Computed values

Formula, Symmetry, Case, Method, Remark, Result, experiment
Fe₉Al₈In₄, P1, (100) in-plane biaxial strain of +2.25%, SevenNet-l3i5 (machine-learned potential), -, "energy relative to the unstrained cell 7.491 meV/atom; mean in-plane stress, positive in tension 3.445 GPa", -
C₂H₇ClN₄O₅, P2₁/c, under an applied pressure of 6 GPa, PET-OMat-S+D3(BJ) (machine-learned potential), -, volume 8 Å³ per atom, -
Ag₄SnSiS₂Te₄, Cm, "ε = +3.6% along [010], all other strain components zero", PBEsol, -, calculated band gap 0.0 eV, -
Ta₂MoWN₂, P2₁/m, -, r2SCAN, -, formation energy -0.9 eV per atom, -
LN-type ZnTiO₃, -, -, HSE06, -, calculated band gap 4.5 eV, ZnTiO3 (R-3): band gap 3.06 eV
Nb2Mo2CN3, P3m1, at 4.5 GPa, r2SCAN, -, lattice constant a 2.907 Å; lattice constant c 11.46 Å; density 8.545 g/cm³; mean distance to the nearest neighbour 2.172 Å; shortest distance from C to its first shell of neighbours 2.212 Å; longest distance from C to its first shell of neighbours 2.217 Å, -
Co5Cu4, I4/mmm, -, PBEsol, -, net magnetic moment 0.9 μB per atom, -
ordered Zr₀.₇₅Hf₀.₂₅O₂, Pmm2, sheared by +4.5% between the [100] and [010] axes, r2SCAN, doubtful, hole mass (harmonic mean over directions) 1.204 m_e, -
InGaAlSb₃, Cm, "ε_[001] = -1.5%, uniaxial", r2SCAN, -, volume 31 Å³ per atom, -
CsPbBr3, P4/mbm, "-3% uniaxial strain along [001], other dimensions held", HSE06, -, "calculated smallest direct gap 2.467 eV; hole mass (harmonic mean over directions) 0.199 m_e; energy relative to the unstrained cell 6.588 meV/atom; uniaxial stress, positive in tension -1.652 GPa", unstrained CsPbBr3 (Pnma): hole mass 0.26 m_e (angle-resolved photoelectron spectroscopy)
Ba₃SSe₂, P3̄m1, (112̄0) in-plane biaxial strain of +1%, HSE06, -, volume 36 Å³ per atom, -
CClF₃, Cmc2₁, under an applied pressure of 4.5 GPa, HSE06+D3, -, volume 13 Å³ per atom, -
W2Ru5Ni, Amm2, +1% biaxial strain in the (001) plane, MS-B86bl, -, calculated band gap 0.0 eV, -
Sr₄ZnCdPb₄O₂S₁₂, P4̄, -, HSE12s, -, calculated band gap 2.1 eV, -
WCoSi, F4̄3m, -, PBEsol, -, density 10.79 g/cm³; mean distance to the nearest neighbour 2.383 Å; lattice constant a 5.503 Å; mean distance from the W site to its 4 nearest neighbours 2.383 Å, -
Y₂Zn₂Tl, P4/mbm, -, PBEsol, -, volume 22 Å³ per atom, -
IrInF₆, R3̄m, -, PBEsol, -, lowest optical phonon at the zone centre (negative if imaginary) -26.06 cm⁻¹, -
Cs2RuF6, P-3m1, -, CHGNet 0.3.0 (machine-learned potential), -, elastic constant C44 6.42 GPa; Poisson's ratio (Hill average) 0.320; longitudinal speed of sound in a polycrystal 2.423 km/s; transverse speed of sound in a polycrystal 1.248 km/s; elastic Debye temperature 154.4 K, -
AgGa₂PSe₂, I4̄m2, -, r2SCAN, -, median energy of the optical transitions 4.857 eV, -
Al₂SSe₂, Cc, "ε_[001] = -0.5%, uniaxial", PBEsol, doubtful, hole mass (harmonic mean over directions) 0.734 m_e, -
C₁₈H₁₂N₄, P1̄, under an applied pressure of 1.5 GPa, rVV10, -, volume 10 Å³ per atom, "C18H12N4 (P-1) at ambient pressure: volume 11.19 Å³/atom (295 K, diffraction)"
V₃Ta₅, P4/mmm, (001) in-plane biaxial strain of +2%, r2SCAN, -, strain normal to the (001) plane -2.292 %, -
Au2Al3Zn, Pn-3m, -, HSE12s, -, volume 18 Å³ per atom, -
CsTaCl₃, P6₃/mmc, -, AM05, -, calculated band gap 0.0 eV, -
Y₃ScO₆, R3̄, "ε = +4.5% along [0001], all other strain components zero", HSE06, -, "calculated smallest direct gap 5.885 eV; energy relative to the unstrained cell 17.45 meV/atom; uniaxial stress, positive in tension 8.960 GPa", -
Ce2Co2PbGeH2, P4mm, -, SevenNet-l3i5 (machine-learned potential), -, shear modulus (Hill average) 17.01 GPa; Young's modulus (Hill average) 47.17 GPa; elastic constant C11 116.7 GPa; elastic constant C12 66.10 GPa; elastic constant C13 59.68 GPa; elastic constant C33 65.34 GPa, -
In3Al2GaN5As, Cm, -1.5% uniaxial strain along [010], r2SCAN, -, volume 15 Å³ per atom, -
U₃O₈, Cmmm, Cmmm symmetry prior to relaxation, OFR2, -, net magnetic moment 0.2 μB per atom, -
Ca2ScAgS4, P2/m, -, PBEsol, -, calculated smallest direct gap 0.876 eV, -
LiAgIn₂Sn₂Se₈, Imm2, -, HSE06, -, formation energy -0.6 eV per atom, -
Hf₇AlC₂N₂, Pmm2, (001) in-plane biaxial strain of +1.5%, r2SCAN, -, lattice constant a 3.316 Å; lattice constant b 7.699 Å; lattice constant c 7.310 Å; density 11.82 g/cm³; mean distance to the nearest neighbour 2.190 Å; shortest distance from Al to its first shell of neighbours 2.010 Å, -
Ti₂Mo₂C₃, R3̄m, -, MS1, -, calculated band gap 0.0 eV, -